| compound | symmetry | system | theory | mean atomic volume [Å^3/atom] | expt. |
|---|---|---|---|---|---|
| SrZn7O8 | P3m1 | - | r2SCAN meta-GGA | 12.7 | - |
| Zn15PtO16 | Cm | - | r2SCAN meta-GGA | 12.1 | - |
| Ag3F8 | P21/c | - | r2SCAN meta-GGA | 13.6 | volume = 13.71 Å³/atom (diffraction) |
| CaNi31 | I4/mmm | - | r2SCAN meta-GGA | 10.9 | - |
| Hf2Sn2C | P-3m1 | - | r2SCAN meta-GGA | 20.6 | - |
| SrZn3Ga | I4mm | - | DFT (PBEsol) | 19.5 | - |
| ScVO3 | Ibca | - | r²SCAN+U | 11.1 | - |
| BaTi2As2O | P4/mmm | - | r2SCAN meta-GGA | 20.2 | - |
| La8MgAl7O24 | Pm-3m | - | r2SCAN meta-GGA | 11.0 | - |
| Ba2La2Se5 | Cmce | - | r²SCAN+rVV10 | 30.2 | - |
| Ag2ZnGeTe4 | I-4 | - | HSE06+D3 | 29.1 | - |
| BaIrIn4 | Pmma | - | r2SCAN meta-GGA | 25.6 | volume = 25.03 Å³/atom (273 K, diffraction) |
| Mn3OF5 | C2/m | - | r²SCAN+U | 12.5 | - |
| orthorhombic CaVO3 | Pnma | - | r²SCAN+U+rVV10 | 10.7 | - |
| FeNbTe2 | P2_1/c | nonmagnetic calculation | r²SCAN+rVV10 | 22.5 | FeNbTe2 (P21/c): volume = 22.91 Å³/atom (293 K, diffraction) |
| Ca26NiO27 | Fm-3m | - | r2SCAN meta-GGA | 13.6 | - |